{"formula": "CsCl-type TiRu", "xc": "SevenNet-0 (machine-learned potential)", "atomic volume [Å3/atom]": 15, "observed": "volume 14.42 Å³/atom (diffraction)"}
{"formula": "HfTiS4", "sg": "Pc", "xc": "GW (G₀W₀@PBE)", "calculated band gap Eg [eV]": 1.3}
{"formula": "tin carbide (SnC)", "sg": "R3m", "case": "biaxially strained by -0.75% in the (0001) plane", "xc": "PET-MAD-S 1.6+D3(BJ) (machine-learned potential)", "atomic volume [Å3/atom]": 16}
{"formula": "ice VIII (H2O)", "sg": "I41/amd", "case": "+1.8% shear strain between [110] and [001]", "xc": "PBE+D3", "calculated band gap Eg [eV]": 5.4, "observed": "unstrained H2O (ice, P63/mmc): optical gap 7.4 eV (ultraviolet absorption edge)"}
{"formula": "HfZrCN", "sg": "P3m1", "xc": "rSCAN", "ΔEf [eV/atom]": -1.0}
{"formula": "manganese monosilicide (MnSi)", "sg": "F-43m", "xc": "PBEsol", "remark": "doubtful: it includes the strain energy of another functional's geometry", "energy relative to the P213 phase [meV atom⁻¹]": 1410}
{"formula": "AgHgIn6", "sg": "P-6m2", "case": "-1.5% biaxial strain in the (0001) plane, other dimensions held", "xc": "PBEsol", "DOS within ~0.2 eV of EF [states/eV per atom]": 0.396, "strain energy [meV atom⁻¹]": 4.370, "mean in-plane stress σ∥ (positive = tensile) [GPa]": -1.784}
{"formula": "ZrTi3O8", "sg": "Cm", "case": "+2.4% biaxial (100) strain at constant perpendicular cell length", "xc": "PBE", "strain energy [meV atom⁻¹]": 15.76, "mean in-plane stress σ∥ (positive = tensile) [GPa]": 7.602}
{"formula": "Fe3In2", "sg": "R-3m", "xc": "SCAN", "net magnetization [μB per atom]": 1.5}
{"formula": "Al6P2NAs3", "sg": "P31m", "xc": "PBE", "atomic volume [Å3/atom]": 20}
{"formula": "HfSi3O8", "sg": "P3m1", "case": "with the lattice vectors of GeSi3O8", "xc": "r2SCAN", "mean NN distance [Å]": 1.582, "Hf-site bond length averaged over the 4 nearest neighbours [Å]": 1.838}
{"formula": "MoW3O8", "case": "sheet", "xc": "PBEsol", "ionisation energy [eV]": 6.4}
{"formula": "BaMgTe4", "sg": "P21/c", "xc": "PBEsol", "remark": "doubtful", "lowest optical-branch frequency at the BZ center (negative for an imaginary mode) [cm⁻¹]": -97.77}
{"formula": "Bi2STe2", "sg": "R3m", "xc": "RPBE+D3", "calculated direct band gap [eV]": 0.627, "observed": "Bi2STe2 (R-3m): band gap 0.22 eV (polycrystal, from the Seebeck coefficient against temperature)"}
{"formula": "TiCr3O6", "sg": "R3", "case": "uniaxial [1-100] strain of +1%", "xc": "MACE-MPA-0 (machine-learned potential)", "strain energy [meV atom⁻¹]": 0.551, "uniaxial stress (tension positive) [GPa]": 1.673}
{"formula": "Ca2ScNbO6", "sg": "Pmm2", "xc": "PBEsol", "ΔEf [eV/atom]": -3.1}
{"formula": "gallium orthophosphate (GaPO4)", "sg": "C2221", "xc": "PBE", "atomic volume [Å3/atom]": 15, "observed": "volume 13.89 Å³/atom (diffraction)"}
{"formula": "GeBiSbTe4", "sg": "C2/m", "xc": "PBE", "atomic volume [Å3/atom]": 31}
{"formula": "GaAlNP", "sg": "P3m1", "xc": "PBE", "remark": "without LO-TO splitting", "highest Γ-point phonon frequency [cm⁻¹]": 682}
{"formula": "Cd4Hg2SeSTe4", "sg": "C2", "xc": "r2SCAN", "calculated band gap Eg [eV]": 0.5}
{"formula": "GaAlN2", "sg": "Pmc21", "case": "with the lattice vectors of InAlN2", "xc": "PBEsol", "remark": "without LO-TO splitting", "highest Γ-point phonon frequency [cm⁻¹]": 587}
{"formula": "Pt2GaBi", "sg": "Pmmn", "xc": "PBEsol", "ΔEf [eV/atom]": -0.4}
{"formula": "Fe3Ni2", "sg": "P4/mmm", "case": "+2% biaxial strain in the (001) plane", "xc": "EAM (force field)", "remark": "doubtful: it relaxed to a cell whose proportions differ from the given one's by over 8%", "strain energy [meV atom⁻¹]": 2.055, "mean in-plane stress σ∥ (positive = tensile) [GPa]": 1.482}
{"formula": "Ni2WSn", "sg": "Fm-3m", "xc": "r2SCAN", "atomic volume [Å3/atom]": 14}
{"formula": "TiNbRu2", "sg": "P4/mmm", "xc": "PBE", "cell length a [Å]": 3.091, "lattice constant c [Å]": 6.376, "theoretical density [g/cm3]": 9.347, "mean NN distance [Å]": 2.682, "minimum first-shell distance around Ru [Å]": 2.658, "maximum distance from Ru to its first-shell neighbors [Å]": 3.350}
{"formula": "CsBiNb2O7", "sg": "P4/mmm", "xc": "MACE-MPA-0 (machine-learned potential)", "bulk modulus B [GPa]": 76}
{"formula": "HfMnGa2", "sg": "Cmmm", "xc": "PBEsol", "DOS within ~0.2 eV of EF [states/eV per atom]": 0.615, "DOS spin polarization near EF [%]": 2.83, "largest on-site spin moment [Bohr magnetons]": 2.599}
{"formula": "Zn5Mg3O8", "sg": "C2/m", "case": "at 1 GPa", "xc": "rev-vdW-DF2", "atomic volume [Å3/atom]": 10}
{"formula": "In3GaSb2P2", "sg": "Cmm2", "case": "at 2 GPa", "xc": "PBEsol", "atomic volume [Å3/atom]": 27}
{"formula": "Re4S2Se3Te3", "sg": "P3m1", "xc": "r2SCAN", "remark": "doubtful: it includes the strain energy of another functional's geometry", "ΔEf [eV/atom]": 0.0}
{"formula": "LaRu3As2", "sg": "P6/mmm", "case": "+1.6% biaxial (0001) strain at constant perpendicular cell length", "xc": "PBEsol", "remark": "doubtful", "strain energy [meV atom⁻¹]": 9.588}
{"formula": "In3BN4", "sg": "Cmc21", "xc": "PBE", "remark": "doubtful: the gap is so narrow that the bands may be inverted", "CBM effective mass [mₑ]": 0.06}